Relaxed structures from a DFT study of interstitial Ar in InSb (F-43m)

They can include metastable forms and reference structures, such as a clean host or a free molecule. Learned potentials proposed many of the starting structures, and made any amorphous part.

A periodic cell (ArIn27Sb27), relaxed in r2SCAN+rVV10:
55
Lattice="9.7811 0 -9.7811 0 9.7811 -9.7811 9.7811 9.7811 0" pbc="T T T"
Sb 14.672 14.669 -17.97
Sb 11.411 11.408 -17.931
Sb 17.932 17.929 -17.933
In 9.779 13.038 -16.3
Sb 11.414 8.143 -14.682
Sb 8.141 11.417 -14.682
Sb 14.672 11.372 -14.668
Sb 11.375 14.669 -14.676
Ar 14.67 14.685 -14.669
Sb 17.963 14.671 -14.674
Sb 14.671 17.976 -14.677
In 9.784 9.783 -13.082
In 13.04 6.524 -13.037
In 6.608 6.614 -12.955
In 6.522 13.042 -13.04
In 12.958 12.955 -12.953
In 9.779 16.294 -13.045
Sb 11.419 4.876 -11.419
Sb 14.682 8.143 -11.414
Sb 8.217 8.211 -11.35
Sb 4.882 11.417 -11.421
Sb 11.355 11.352 -11.355
Sb 17.932 11.411 -11.413
Sb 8.148 14.676 -11.416
Sb 14.672 14.673 -11.372
Sb 11.412 17.927 -11.416
In 6.519 3.258 -9.778
In 3.261 6.518 -9.774
In 9.781 6.469 -9.783
In 6.484 9.78 -9.783
In 13.081 9.779 -9.78
In 3.263 13.037 -9.782
In 9.781 13.069 -9.778
In 6.524 16.295 -9.785
In 9.785 19.558 -9.783
Sb 11.347 8.207 -8.217
Sb 8.206 11.349 -8.205
Sb 8.143 4.878 -8.144
Sb 4.883 8.145 -8.146
Sb 14.677 11.419 -8.144
Sb 11.415 14.676 -8.147
In 12.957 6.609 -6.613
In 6.605 12.95 -6.606
In 6.521 0.004 -6.524
In 3.261 3.262 -6.518
In 6.523 6.521 -6.52
In 3.262 9.775 -6.518
In 9.786 9.779 -6.483
In 9.785 16.295 -6.521
Sb 4.89 4.896 -4.889
Sb 8.149 8.144 -4.884
Sb 11.418 11.419 -4.883
In 3.261 0.004 -3.262
In 0.001 3.261 -3.264
In 6.524 9.773 -3.259

A periodic cell (ArIn27Sb27), relaxed in r2SCAN+rVV10 with forces of up to 0.11 eV/Å left:
55
Lattice="9.7811 0 -9.7811 0 9.7811 -9.7811 9.7811 9.7811 0" pbc="T T T"
Sb 11.409 11.401 -18.01
Sb 14.66 14.672 -18.018
Sb 17.914 17.923 -18.021
In 19.53 16.328 -16.356
Sb 11.472 8.108 -14.785
Sb 8.134 11.38 -14.804
Sb 14.678 11.44 -14.738
Sb 11.391 14.652 -14.747
Sb 17.924 14.694 -14.722
Sb 14.655 17.911 -14.744
In 9.89 9.709 -13.167
In 6.538 6.556 -13.088
In 13.063 13.066 -13.106
Sb 11.401 4.894 -11.47
Sb 14.665 8.183 -11.485
Sb 4.847 11.419 -11.497
Sb 17.929 11.427 -11.478
Ar 8.161 11.46 -11.483
Sb 11.46 11.451 -11.47
Sb 8.126 14.75 -11.525
Sb 14.688 14.69 -11.483
Sb 11.4 17.946 -11.5
Sb 8.165 8.137 -11.449
In 13.033 9.797 -9.852
In 13.052 16.333 -9.887
In 9.775 6.51 -9.83
In 16.292 13.051 -9.843
In 9.862 13.213 -9.784
In 6.45 9.748 -9.747
Sb 8.161 4.873 -8.211
Sb 4.853 8.118 -8.171
Sb 11.405 8.16 -8.22
Sb 14.67 11.401 -8.224
Sb 8.165 11.473 -8.176
Sb 11.48 14.768 -8.156
In 9.773 3.223 -6.596
In 6.555 6.531 -6.594
In 13.017 6.501 -6.595
In 16.28 9.748 -6.608
In 3.273 9.816 -6.58
In 9.779 9.81 -6.603
In 13.031 13.012 -6.6
In 6.519 13.077 -6.574
Sb 4.822 4.958 -5.03
Sb 8.153 8.184 -4.975
Sb 11.404 11.415 -4.956
In 6.432 3.343 -3.454
In 9.781 6.555 -3.359
In 3.264 6.523 -3.293
In 6.524 9.803 -3.335
In 13.04 9.785 -3.339
In 9.781 13.056 -3.331
In 3.244 3.255 -0.076
In 6.497 6.538 -0.093
In 9.771 9.781 -0.073

A periodic cell (ArIn64Sb64), relaxed in r2SCAN+rVV10:
129
Lattice="-13.0415 0 13.0415 0 13.0415 13.0415 -13.0415 13.0415 0" pbc="T T T"
In -6.519 6.517 0.02
In -9.785 9.784 0.024
In -6.512 3.259 3.257
In -9.781 6.52 3.262
In -3.259 6.513 3.258
In -13.042 9.788 3.26
In -6.521 9.78 3.261
In -9.789 13.043 3.261
Sb -4.89 4.891 4.89
Sb -8.15 8.151 4.891
Sb -11.41 11.41 4.893
Sb -14.671 14.67 4.884
In -6.516 0.024 6.514
In -9.781 3.261 6.52
In -3.258 3.259 6.512
In -13.04 6.52 6.521
In -6.52 6.52 6.521
In -0.021 6.515 6.519
In -16.279 9.781 6.517
In -9.78 9.78 6.522
In -3.26 9.779 6.52
In -13.043 13.041 6.514
In -6.52 13.04 6.521
In -9.783 16.279 6.521
Sb -14.662 11.416 8.149
Sb -17.925 14.684 8.148
Sb -14.683 17.926 8.149
Sb -8.151 4.891 8.151
Sb -11.411 8.151 8.152
Sb -4.89 8.151 8.151
Sb -8.15 11.411 8.152
Sb -11.417 14.66 8.151
In -9.786 0.024 9.784
In -13.045 3.26 9.789
In -6.521 3.26 9.78
In -16.282 6.519 9.783
In -9.781 6.52 9.782
In -3.262 6.519 9.781
In -13.041 9.78 9.781
In -6.52 9.78 9.781
In -0.022 9.781 9.784
In -9.781 13.039 9.783
In -3.258 13.041 9.788
In -16.28 13.063 9.765
In -13.061 16.282 9.766
In -6.516 16.28 9.786
In -19.471 9.88 9.874
In -9.872 19.473 9.874
Sb -11.412 4.891 11.412
Sb -14.661 8.149 11.417
Sb -8.151 8.151 11.412
Sb -11.408 11.407 11.41
Sb -4.89 11.41 11.411
Sb -21.195 14.684 11.417
Sb -14.671 14.673 11.417
Sb -8.148 14.66 11.418
Sb -17.935 17.933 11.408
Sb -14.683 21.193 11.417
Sb -17.862 11.481 11.482
Sb -11.476 17.865 11.478
In -9.789 3.258 13.043
In -13.043 6.513 13.043
In -6.521 6.519 13.04
In -9.781 9.779 13.043
In -3.258 9.787 13.042
In -13.037 13.036 13.036
In -6.513 13.04 13.043
In -16.306 16.305 13.037
In -16.281 9.764 13.062
In -19.578 13.063 13.062
In -9.764 16.281 13.062
In -13.061 19.576 13.062
Sb -14.67 4.884 14.672
Sb -17.927 8.148 14.683
Sb -11.416 8.146 14.662
Sb -21.194 11.418 14.683
Sb -14.671 11.418 14.672
Sb -8.147 11.415 14.663
Sb -24.459 14.67 14.671
Sb -17.926 14.673 14.673
Sb -11.417 14.672 14.671
Sb -4.883 14.671 14.672
Sb -21.194 17.926 14.66
Sb -14.671 17.927 14.671
Sb -8.149 17.927 14.683
Sb -17.925 21.192 14.659
Sb -11.418 21.194 14.684
Sb -14.669 24.458 14.67
In -9.784 6.513 16.283
In -13.062 9.763 16.28
In -6.514 9.781 16.28
In -16.307 13.037 16.307
In -9.765 13.062 16.279
In -26.078 16.304 16.306
In -19.578 16.281 16.282
In -13.037 16.306 16.306
In -16.282 19.575 16.282
In -16.305 26.076 16.305
Sb -14.681 8.147 17.926
Sb -17.934 11.408 17.935
Sb -11.482 11.481 17.861
Sb -21.193 14.661 17.928
Sb -14.672 14.673 17.926
Sb -8.148 14.684 17.924
Sb -24.448 17.933 17.94
Sb -17.867 17.865 17.867
Sb -11.408 17.934 17.935
Sb -21.192 21.192 17.877
Sb -14.66 21.193 17.926
Sb -17.935 24.446 17.937
In -9.874 9.876 19.467
In -19.472 19.471 19.472
In -13.063 13.062 19.577
In -16.282 16.282 19.579
Sb -14.681 11.416 21.194
Sb -17.925 14.661 21.195
Sb -11.418 14.685 21.194
Sb -21.192 17.878 21.194
Sb -14.661 17.928 21.195
Sb -24.507 21.193 21.192
Ar -21.194 21.204 21.194
Sb -17.879 21.194 21.194
Sb -21.193 24.514 21.19
Sb -17.936 17.938 24.448
Sb -24.446 24.447 24.446
Sb -14.671 14.671 24.459
Sb -21.192 21.195 24.509
In -16.306 16.306 26.078
In -26.077 26.076 26.076

A periodic cell (ArIn64Sb64), relaxed in r2SCAN+rVV10:
129
Lattice="-13.0415 0 13.0415 0 13.0415 13.0415 -13.0415 13.0415 0" pbc="T T T"
In -3.257 3.262 0.006
In -6.505 6.522 0.018
In -13.038 13.038 -0.001
In -6.519 3.258 3.267
In -3.256 6.492 3.281
In -16.3 13.037 3.263
In -9.801 13.036 3.26
In -13.04 16.296 3.269
In -6.599 9.721 3.369
Sb -4.887 4.874 4.909
Sb -11.419 11.409 4.895
Sb -14.67 14.665 4.895
Sb -8.205 8.098 4.96
In -9.772 3.26 6.517
In -13.039 6.53 6.519
In -6.502 6.508 6.544
In -0.006 6.521 6.519
In -9.794 9.8 6.544
In -19.559 13.032 6.525
In -13.038 13.041 6.524
In -16.295 16.289 6.531
In -9.778 16.291 6.513
In -6.52 13.065 6.551
Sb -14.661 11.4 8.139
Sb -8.153 4.895 8.151
Sb -11.403 8.149 8.155
Sb -4.885 8.162 8.152
Sb -8.152 11.424 8.16
Sb -17.924 14.661 8.15
Sb -11.41 14.672 8.151
Sb -14.667 17.927 8.153
In -13.044 3.258 9.785
In -6.502 3.277 9.753
In -9.774 6.524 9.788
In -3.253 6.531 9.768
In -13.015 9.792 9.768
In -6.518 9.79 9.779
In -16.299 13.015 9.765
In -9.777 13.053 9.784
In -13.052 16.284 9.786
In -6.522 16.317 9.793
In -9.784 19.552 9.783
Sb -21.264 14.739 11.329
Sb -11.411 4.891 11.407
Sb -14.599 8.086 11.355
Sb -8.147 8.161 11.41
Sb -17.931 11.384 11.359
Sb -11.398 11.418 11.407
Sb -4.887 11.419 11.41
Sb -14.681 14.654 11.414
Sb -8.146 14.679 11.416
Sb -11.418 17.921 11.407
Sb -17.93 17.952 11.391
Sb -14.669 21.197 11.406
In -19.654 13.125 12.925
In -6.522 6.524 13.033
In -16.191 9.693 12.975
In -9.779 9.784 13.043
In -3.258 9.784 13.037
In -6.517 13.045 13.043
In -13.006 13.056 13.042
In -16.296 16.332 13.017
In -9.77 16.316 13.041
In -13.037 19.565 13.031
In -9.792 22.816 13.036
In -9.803 3.274 13.051
In -13.018 6.499 13.064
Sb -17.942 14.743 14.645
Sb -14.664 4.882 14.682
Sb -17.917 8.114 14.7
Sb -11.406 8.156 14.676
Sb -21.239 11.414 14.666
Ar -17.922 11.442 14.673
Sb -14.611 11.438 14.681
Sb -8.148 11.415 14.673
Sb -24.46 14.673 14.674
Sb -11.39 14.69 14.675
Sb -4.886 14.672 14.678
Sb -14.666 17.943 14.66
Sb -8.142 17.933 14.678
Sb -21.207 17.951 14.664
Sb -17.931 21.194 14.664
Sb -11.416 21.189 14.666
Sb -14.67 24.452 14.672
In -9.792 6.521 16.305
In -13.029 9.786 16.307
In -6.521 9.777 16.3
In -9.777 13.043 16.306
In -19.579 16.324 16.288
In -13.009 16.343 16.285
In -16.305 19.558 16.293
In -9.788 19.557 16.289
In -13.041 22.818 16.299
In -16.207 13.188 16.384
Sb -14.676 8.16 17.934
Sb -11.4 11.411 17.938
Sb -21.189 14.666 17.921
Sb -8.144 14.666 17.938
Sb -24.454 17.93 17.938
Sb -17.94 17.935 17.923
Sb -11.397 17.947 17.939
Sb -21.195 21.189 17.927
Sb -14.674 21.186 17.923
Sb -17.93 24.445 17.933
Sb -17.919 11.451 17.986
Sb -14.588 14.768 18.006
In -16.298 9.798 19.573
In -13.019 13.032 19.579
In -16.317 16.338 19.584
In -19.571 19.551 19.553
In -22.826 22.813 19.561
In -16.3 22.811 19.558
Sb -14.663 11.419 21.202
Sb -17.929 14.694 21.211
Sb -11.409 14.681 21.191
Sb -21.198 17.926 21.188
Sb -14.661 17.941 21.196
Sb -24.452 21.184 21.192
Sb -17.933 21.174 21.176
Sb -21.195 24.441 21.184
In -13.038 9.778 22.816
In -16.297 13.05 22.824
In -9.803 13.018 22.795
In -16.312 19.546 22.811
In -19.569 22.796 22.799
Sb -24.459 24.447 24.448
Sb -14.67 14.674 24.46
Sb -17.928 17.935 24.461
Sb -21.189 21.181 24.457

A periodic cell (ArIn27Sb27), relaxed in r2SCAN+rVV10:
55
Lattice="9.7811 0 -9.7811 0 9.7811 -9.7811 9.7811 9.7811 0" pbc="T T T"
Sb 11.426 11.408 -17.935
Sb 14.68 14.668 -17.94
Sb 17.932 17.915 -17.933
Sb 11.311 14.562 -14.777
Sb 14.757 18.027 -14.767
Sb 11.413 8.15 -14.67
Sb 8.146 11.408 -14.655
Sb 14.676 11.407 -14.671
Sb 17.936 14.673 -14.677
In 6.54 6.523 -13.039
In 9.789 9.776 -13.035
In 13.048 13.024 -13.032
Ar 13.038 16.288 -13.041
Sb 11.412 4.892 -11.412
Sb 8.155 8.157 -11.41
Sb 14.672 8.15 -11.412
Sb 4.894 11.417 -11.408
Sb 11.408 11.406 -11.406
Sb 17.933 11.411 -11.43
Sb 8.15 14.671 -11.407
Sb 14.778 14.579 -11.302
Sb 11.324 18.034 -11.325
In 3.267 6.529 -9.757
In 9.787 6.528 -9.786
In 6.524 9.783 -9.779
In 13.036 9.774 -9.787
In 9.782 13.039 -9.777
In 9.719 0.054 -9.724
In 6.59 3.187 -9.713
Sb 8.151 4.91 -8.15
Sb 11.41 8.154 -8.154
Sb 8.151 11.412 -8.15
Sb 14.653 11.41 -8.151
Sb 4.895 8.161 -8.142
Sb 11.408 14.674 -8.148
In 6.579 0.053 -6.583
In 9.712 3.185 -6.588
In 3.257 3.268 -6.517
In 0.008 6.517 -6.514
In 6.517 6.528 -6.513
In 13.039 6.51 -6.543
In 3.266 9.778 -6.511
In 9.779 9.779 -6.523
In 6.522 13.039 -6.519
Sb 4.891 4.891 -4.89
Sb 8.148 8.155 -4.891
Sb 11.404 11.421 -4.899
In 3.262 0.028 -3.266
In 0.005 3.268 -3.265
In 6.518 3.267 -3.252
In 3.264 6.519 -3.259
In 9.77 6.516 -3.265
In 6.516 9.774 -3.265
In 3.265 3.265 -0.004
In 6.518 6.515 -0.007

A periodic cell (ArIn27Sb27), relaxed in HSE06:
55
Lattice="9.7811 0 -9.7811 0 9.7811 -9.7811 9.7811 9.7811 0" pbc="T T T"
Sb 14.672 14.669 -17.97
Sb 11.411 11.408 -17.931
Sb 17.932 17.929 -17.933
In 9.779 13.038 -16.3
Sb 11.414 8.143 -14.682
Sb 8.141 11.417 -14.682
Sb 14.672 11.372 -14.668
Sb 11.375 14.669 -14.676
Ar 14.67 14.685 -14.669
Sb 17.963 14.671 -14.674
Sb 14.671 17.976 -14.677
In 9.784 9.783 -13.082
In 13.04 6.524 -13.037
In 6.608 6.614 -12.955
In 6.522 13.042 -13.04
In 12.958 12.955 -12.953
In 9.779 16.294 -13.045
Sb 11.419 4.876 -11.419
Sb 14.682 8.143 -11.414
Sb 8.217 8.211 -11.35
Sb 4.882 11.417 -11.421
Sb 11.355 11.352 -11.355
Sb 17.932 11.411 -11.413
Sb 8.148 14.676 -11.416
Sb 14.672 14.673 -11.372
Sb 11.412 17.927 -11.416
In 6.519 3.258 -9.778
In 3.261 6.518 -9.774
In 9.781 6.469 -9.783
In 6.484 9.78 -9.783
In 13.081 9.779 -9.78
In 3.263 13.037 -9.782
In 9.781 13.069 -9.778
In 6.524 16.295 -9.785
In 9.785 19.558 -9.783
Sb 11.347 8.207 -8.217
Sb 8.206 11.349 -8.205
Sb 8.143 4.878 -8.144
Sb 4.883 8.145 -8.146
Sb 14.677 11.419 -8.144
Sb 11.415 14.676 -8.147
In 12.957 6.609 -6.613
In 6.605 12.95 -6.606
In 6.521 0.004 -6.524
In 3.261 3.262 -6.518
In 6.523 6.521 -6.52
In 3.262 9.775 -6.518
In 9.786 9.779 -6.483
In 9.785 16.295 -6.521
Sb 4.89 4.896 -4.889
Sb 8.149 8.144 -4.884
Sb 11.418 11.419 -4.883
In 3.261 0.004 -3.262
In 0.001 3.261 -3.264
In 6.524 9.773 -3.259

A periodic cell (ArIn27Sb27), relaxed in DD-RSH-CAM:
55
Lattice="9.7811 0 -9.7811 0 9.7811 -9.7811 9.7811 9.7811 0" pbc="T T T"
Sb 14.672 14.669 -17.97
Sb 11.411 11.408 -17.931
Sb 17.932 17.929 -17.933
In 9.779 13.038 -16.3
Sb 11.414 8.143 -14.682
Sb 8.141 11.417 -14.682
Sb 14.672 11.372 -14.668
Sb 11.375 14.669 -14.676
Ar 14.67 14.685 -14.669
Sb 17.963 14.671 -14.674
Sb 14.671 17.976 -14.677
In 9.784 9.783 -13.082
In 13.04 6.524 -13.037
In 6.608 6.614 -12.955
In 6.522 13.042 -13.04
In 12.958 12.955 -12.953
In 9.779 16.294 -13.045
Sb 11.419 4.876 -11.419
Sb 14.682 8.143 -11.414
Sb 8.217 8.211 -11.35
Sb 4.882 11.417 -11.421
Sb 11.355 11.352 -11.355
Sb 17.932 11.411 -11.413
Sb 8.148 14.676 -11.416
Sb 14.672 14.673 -11.372
Sb 11.412 17.927 -11.416
In 6.519 3.258 -9.778
In 3.261 6.518 -9.774
In 9.781 6.469 -9.783
In 6.484 9.78 -9.783
In 13.081 9.779 -9.78
In 3.263 13.037 -9.782
In 9.781 13.069 -9.778
In 6.524 16.295 -9.785
In 9.785 19.558 -9.783
Sb 11.347 8.207 -8.217
Sb 8.206 11.349 -8.205
Sb 8.143 4.878 -8.144
Sb 4.883 8.145 -8.146
Sb 14.677 11.419 -8.144
Sb 11.415 14.676 -8.147
In 12.957 6.609 -6.613
In 6.605 12.95 -6.606
In 6.521 0.004 -6.524
In 3.261 3.262 -6.518
In 6.523 6.521 -6.52
In 3.262 9.775 -6.518
In 9.786 9.779 -6.483
In 9.785 16.295 -6.521
Sb 4.89 4.896 -4.889
Sb 8.149 8.144 -4.884
Sb 11.418 11.419 -4.883
In 3.261 0.004 -3.262
In 0.001 3.261 -3.264
In 6.524 9.773 -3.259
